{"formula": "rock-salt TiN", "sg": "Fm-3m", "case": "-2.4% uniaxial strain along [110]", "xc": "DFT-PBE", "volume [Å³/atom]": 9.5, "lab value": "unstrained TiN (Fm-3m): volume = 9.49 Å³/atom (diffraction)"}
{"formula": "AlB2-type LuB₂", "sg": "P6/mmm", "xc": "DFT-PBE", "volume [Å³/atom]": 11.1, "lab value": "volume = 11.26 Å³/atom (diffraction)"}
{"formula": "Sc2PC2", "sg": "I4/mmm", "xc": "DFT-PBE", "volume [Å³/atom]": 12.8}
{"formula": "O3-NaRhO2", "sg": "R-3m", "xc": "PET-OMAD-S (machine-learned potential)", "volume [Å³/atom]": 10.7, "lab value": "volume = 10.75 Å³/atom (diffraction)"}
{"formula": "GeSi3", "sg": "P3m1", "xc": "DFT-r2SCAN", "volume [Å³/atom]": 20.7}
{"formula": "B1 ScSb", "case": "at p = 6 GPa", "xc": "DFT-r2SCAN", "volume [Å³/atom]": 23.6, "lab value": "ScSb (Fm-3m) at ambient pressure: volume = 25.14 Å³/atom (diffraction)"}
{"formula": "α-Ga", "xc": "DFT-PBE", "volume [Å³/atom]": 20.3, "lab value": "volume = 19.47 Å³/atom (diffraction)"}
{"formula": "zincblende CdTe", "sg": "F-43m", "xc": "Stillinger-Weber (force field)", "volume [Å³/atom]": 34.4, "lab value": "volume = 34.01 Å³/atom (diffraction)"}
{"formula": "TiWVC", "sg": "P6₃mc", "xc": "DFT-PBEsol", "volume [Å³/atom]": 12.8}
{"formula": "hexagonal TiB₂", "xc": "DFT-PBEsol", "volume [Å³/atom]": 8.4, "lab value": "volume = 8.59 Å³/atom (diffraction)"}
{"formula": "Be₄TeS₃", "sg": "P-43m", "xc": "rSCAN", "volume [Å³/atom]": 16.3}
{"formula": "half-Heusler TiPdGe", "xc": "PET-OMat-S+D3(BJ) (machine-learned potential)", "volume [Å³/atom]": 17.0, "lab value": "TiPdGe (P-62m): volume = 15.52 Å³/atom (293 K, diffraction)"}
{"formula": "SiGe", "sg": "P-6m2", "case": "biaxial ε∥ = -3.6%, (10-10) plane", "xc": "WC", "volume [Å³/atom]": 20.3}
{"formula": "Ni₃Sn₂P₂", "sg": "R-3m", "xc": "DFT-r2SCAN", "volume [Å³/atom]": 15.5}
{"formula": "sinoite (Si₂N₂O)", "case": "at p = 6 GPa", "xc": "PET-OMat-S (machine-learned potential)", "volume [Å³/atom]": 11.5, "lab value": "Si2N2O (Cmc21) at ambient pressure: volume = 11.76 Å³/atom (diffraction)"}
{"formula": "wurtzite GaN", "sg": "P6₃mc", "xc": "PET-OMat-S (machine-learned potential)", "volume [Å³/atom]": 11.8, "lab value": "volume = 11.52 Å³/atom (diffraction)"}